1. Ba<sub>2</sub>ScAuO<sub>6</sub> in Fm-3m: GGA-PBEsol calculated direct band gap 1.378 eV
2. Ge<sub>3</sub>NbO<sub>8</sub> in Cmmm, in the Hf<sub>3</sub>NbO<sub>8</sub> lattice: LDA density of states N(E) averaged over approximately E<sub>F</sub> ± 0.4 eV 0.158 states/eV per atom
3. Cu<sub>2</sub>Ag in P6<sub>3</sub>/mmc: RPA@r2SCAN heat of formation 0.14 eV atom⁻¹
4. HfTaSi<sub>3</sub>C<sub>5</sub> in Cm: r²SCAN mean distance d<sub>avg</sub> of the 4 nearest atoms from the Hf site 2.156 Å
5. PTeSe3 in P21/m, at 6 GPa: OFR2 power reflection coefficient at 589 nm 46.77 %, index of refraction at 589 nm 3.236, imaginary part of the refractive index at 589 nm 2.524, index of refraction at 193 nm 0.863, imaginary part of the refractive index at 193 nm 2.102
6. β-gallium mononitride, +1.6% [110] uniaxial strain: HSE calculated E<sub>gap</sub> 2.94 eV [experiment: unstrained GaN (zincblende, F-43m): band gap = 3.3 eV (0 K)]
7. ZrTi<sub>2</sub>N<sub>3</sub> in I4/mmm, -0.75% [110] uniaxial strain: r²SCAN unit-cell edge length a 3.093 Å, length of lattice vector c 13.15 Å, ρ 6.045 g/cc, average distance from each atom to its closest neighbor 2.098 Å, min. Zr–1NN distance 2.177 Å, maximum first-shell Zr–neighbour separation r<sub>max</sub> 2.228 Å
8. Ga2Al2BAs5 in Cm, Cm order with 53% unlike pairs: HSE calculated E<sub>gap</sub> 1.47 eV
9. Ta<sub>2</sub>S<sub>5</sub> in C2/c: GW (G0W0 from HSE06) calculated E<sub>gap</sub> 1.21 eV
10. Cd<sub>2</sub>TiO<sub>4</sub> in P4<sub>3</sub>22: GGA-PBEsol heat of formation -1.94 eV atom⁻¹
11. Ga<sub>2</sub>AlB<sub>2</sub>N<sub>5</sub> in Imm2, [010], [001] shear strain component = +3.6%: HSE calculated E<sub>gap</sub> 4.20 eV
12. ScGa2BN4 in R3m, on the lattice of ScAl2BN4: CAM-B3LYP calculated E<sub>gap</sub> 7.25 eV
13. strontium molybdate(VI) in I4/mcm: r²SCAN volume per atom 14.6 Å^3/atom [experiment: SrMoO4 (I41/a): volume = 14.64 Å³/atom (298 K, diffraction)]
14. HfCu4Zn in F-43m: r²SCAN heat of formation -0.16 eV atom⁻¹
15. LaMnNP in P4/nmm: HSE calculated E<sub>gap</sub> 0.00 eV
16. Ni<sub>3</sub>S in C2/m: MACE-MPA-0 (machine-learned potential) (remark: without LO-TO splitting) highest Γ-point phonon frequency 305 cm⁻¹
17. SrAgPb in P-62m: PET-MAD-S 1.6 (machine-learned potential) (remark: doubtful: it relaxed to a cell whose proportions differ from the given one's by over 8%) heat of formation -0.43 eV atom⁻¹
18. SrAgBi in P-6m2: MS-PBEl volume per atom 31.5 Å^3/atom [experiment: SrAgBi (P63/mmc): volume = 29.10 Å³/atom (diffraction)]
19. elemental nitrogen in P6<sub>3</sub>/mmc, (0001) plane strained biaxially by +1%: r2SCAN+D3(BJ) (remark: doubtful: two programs disagree under rev-vdW-DF2) volume per atom 20.4 Å^3/atom
20. SbGaCl<sub>6</sub> in C2: DD-r2SCANH calculated E<sub>gap</sub> 4.86 eV
21. Nb3In in Pm-3n, -2% biaxial strain in the (001) plane: HSE volume per atom 18.2 Å^3/atom [experiment: unstrained Nb3In (Pm-3n): volume = 18.64 Å³/atom (diffraction)]
22. In3GaAs3Sb in Cm: r²SCAN heat of formation -0.32 eV atom⁻¹
23. pavonite (AgBi<sub>3</sub>S<sub>5</sub>), (100) plane strained biaxially by +3%: r2SCANh calculated E<sub>gap</sub> 1.08 eV [experiment: unstrained AgBi3S5 (C2/m): band gap = 0.6 eV (polycrystal, 295 K, diffuse reflectance absorption edge)]
24. SnO in Pmn21: HSE06+D3(BJ) calculated E<sub>gap</sub> 2.06 eV [experiment: SnO (P4/nmm): band gap = 0.7 eV]